When ceria (ceric oxide) [Fm-3m, no. 225] (biaxial ε<sub>∥</sub> = +1.5%, (001) plane) is calculated with WC, the strain-induced change in total energy is 6.924 meV atom⁻¹, the mean biaxial stress (tension positive) is 5.732 GPa and the harmonic mean of the directional hole effective masses is 1.459 m₀.
We ran PET-MAD-S 1.6 (machine-learned potential) on orthorhombic VMoN<sub>2</sub> [Imm2, no. 44] and found that its lowest optical phonon frequency at Γ (imaginary shown as negative) is 257.0 cm⁻¹.
When cubic carbon (C) [Fd-3m, no. 227] (biaxial ε<sub>∥</sub> = +0.8%, (001) plane) is calculated with PET-OMat-S (machine-learned potential), the strain-induced change in total energy is 2.326 meV atom⁻¹ and the mean biaxial stress (tension positive) is 8.308 GPa.
We ran DFT-PBEsol on antifluorite sodium monoxide and found that its static dielectric constant ε<sub>0</sub> is 7. As measured, it has a static permittivity of 15 (at 450 MHz).
When A15 Mo3Si [Pm-3n] is calculated with DFT (LDA), the average volume per atom is 14 A^3/atom. When Mo3Si (Pm-3n) is measured, the volume is 14.58 Å³/atom (diffraction).
When trigonal YScInN<sub>3</sub> [P3m1, no. 156] is calculated with WC, the m<sub>e</sub>* is 0.47 m₀.
We ran DFT-PBEsol on C15 SrIr<sub>2</sub> and found that its a is 7.640 Å, its theoretical density is 14.06 g/cc, its average nearest-neighbour interatomic distance is 2.856 Å, its shortest Ir–neighbor distance in the first coordination shell is 2.701 Å and its longest center-to-vertex distance in the Ir coordination polyhedron is 2.701 Å. As measured, it has a = 7.7 Å (C15).
We ran DFT-PBEsol on cubic Au<sub>2</sub>Bi [Fd-3m, no. 227] (at 6 gigapascals) and found that its a is 7.828 Å, its theoretical density is 16.69 g/cc, its average nearest-neighbour interatomic distance is 2.927 Å, its shortest Au–neighbor distance in the first coordination shell is 2.768 Å, its longest center-to-vertex distance in the Au coordination polyhedron is 2.768 Å and its ΔV/V<sub>0</sub> is -4.233 %. When Au2Bi (maldonite, Fd-3m) at ambient pressure is measured, a = 7.98 Å and the density is 15.5 g/cm³.
When trigonal ordered Ge<sub>0.25</sub>Si<sub>0.75</sub> [P3m1, no. 156] (biaxial ε<sub>∥</sub> = +0.8%, (0001) plane) is calculated with AM05, the average volume per atom is 21 A^3/atom.
When BN [P-6m2] (at 1.5 GPa) is calculated with DFT (LDA), the average volume per atom is 8 A^3/atom. Experimentally, BN (F-43m) at ambient pressure has a volume of 5.91 Å³/atom (diffraction).
We ran TASK on tetragonal Ga<sub>2</sub>ScN<sub>3</sub> [I-4m2, no. 119] (lattice fixed to that of Ga<sub>2</sub>AlN<sub>3</sub>) (remark: doubtful) and found that its m<sub>e</sub>* is 0.32 m₀.
When trigonal RuRh [P-3m1, no. 164] is calculated with DFT-PBEsol (remark: without LO-TO splitting), the highest phonon wavenumber at q = 0 (without LO–TO splitting) is 277 cm⁻¹.
We ran DFT-PBEsol on trigonal RuIr [P-3m1, no. 164] and found that its DOS near E<sub>F</sub> (about ±0.2 eV) is 0.858 states/eV per atom, its mean magnitude of the group velocity on the Fermi surface is 5.330 10⁵ m/s, its ħω_p (directional average) is 7.987 eV, its Drude plasma frequency for light polarized in the basal plane is 8.409 eV, its free-carrier plasma energy in the c direction is 7.066 eV and its ρ<sub>0λ</sub> averaged over transport directions is 5.167 10⁻¹⁶ Ω m².
When C15 ZrZn<sub>2</sub> [Fd-3m, no. 227] (-2% strain applied along the [001] axis) is calculated with WC, the DOS near E<sub>F</sub> (about ±0.2 eV) is 1.216 states/eV per atom.
We ran DFT-PBEsol on tetragonal ordered Al<sub>0.25</sub>Sc<sub>0.25</sub>In<sub>0.5</sub>N [I-4m2, no. 119] (remark: without LO-TO splitting) and found that its highest phonon wavenumber at q = 0 (without LO–TO splitting) is 557 cm⁻¹.
When NiAs-type cobalt monoarsenide is calculated with DFT (LDA), the lowest optical phonon frequency at Γ (imaginary shown as negative) is 142.4 cm⁻¹.